## Au7Cu (space group Fm-3m)
MACE-MPA-0 (machine-learned potential) results
remark: without LO-TO splitting
highest Γ-point phonon frequency: 151 cm^-1

## Ge3S4Se2 (space group C2/m)
rVV10 results
remark: without LO-TO splitting
highest Γ-point phonon frequency: 335 cm^-1

## SrAuCuGe2 (space group I-4m2)
HSE06 results
remark: without LO-TO splitting
highest Γ-point phonon frequency: 222 cm^-1

## Y2BiO2 (space group I4/mmm), +4.5% strain along [100], no Poisson relaxation
HISS results
remark: without LO-TO splitting
highest Γ-point phonon frequency: 528 cm^-1

## Nb2Pt (space group I4/mcm), (001) plane strained biaxially by -0.8%
HSE06 results
remark: without LO-TO splitting
highest Γ-point phonon frequency: 273 cm^-1

## InGa4PBi4 (space group R3m)
PET-OMat-S (machine-learned potential) results
remark: without LO-TO splitting
highest Γ-point phonon frequency: 284 cm^-1

## B8 AlAs, (0001) biaxial strain, ε∥ = +2.4%, ε⊥ = 0
optB88-vdW results
remark: without LO-TO splitting
highest Γ-point phonon frequency: 366 cm^-1
measured: unstrained AlAs (zinc blende, F-43m): highest zone-centre phonon 363 cm⁻¹ (Raman)

## Fe2Ni3Pt (space group P4/mmm)
SevenNet-l3i5 (machine-learned potential) results
remark: without LO-TO splitting
highest Γ-point phonon frequency: 332 cm^-1